Li$_2$AgF$_3$ (P$\bar{3}$m1, No. 164), under 1.5 GPa
functional: EV93
50th-percentile optical transition energy: 9.896 eV

VCoGe2 (P4/nmm), +0.5% biaxial strain in the (001) plane
functional: DFT-r2SCAN
mean atomic volume: 13.5 Å^3/atom

Pt$_3$Co$_7$ (Amm2, No. 38)
functional: MACE-MPA-0 (machine-learned potential)
compression modulus: 225 GPa

CuScSe$_2$ (P3m1, No. 156)
functional: DFT-r2SCAN
compression modulus: 76 GPa

In$_3$Ga$_3$PSb$_5$ (Pmm2, No. 25), (001)-plane biaxial strain: -1.2%
functional: DFT-r2SCAN
lattice constant a: 5.487 Å
unit cell dimension b: 5.537 Å
c lattice constant: 9.879 Å
ρ: 6.602 g/cm^3
mean NN distance: 2.799 Å
shortest bond length from Sb to its first coordination sphere: 2.611 Å

Ru$_4$CuRh$_3$Co$_6$ (Pm, No. 6)
functional: DFT-PBEsol
electronic density of states near the Fermi level (within about 0.4 eV): 1.263 states/eV per atom
spin polarization near the Fermi level: -24.78 %
highest spin moment of any atom: 1.836 Bohr magnetons

Mo3VTe8 (Pmm2)
functional: r2SCAN+rVV10
lattice constant a: 3.549 Å
unit cell dimension b: 14.07 Å
c lattice constant: 6.179 Å
ρ: 7.319 g/cm^3
mean NN distance: 2.712 Å

rutile vanadium(IV) oxide, +3% [110] uniaxial strain
functional: DFT-r2SCAN
mean atomic volume: 10.0 Å^3/atom
measured: unstrained VO2 (P42/mnm): volume 9.77 Å³/atom (diffraction)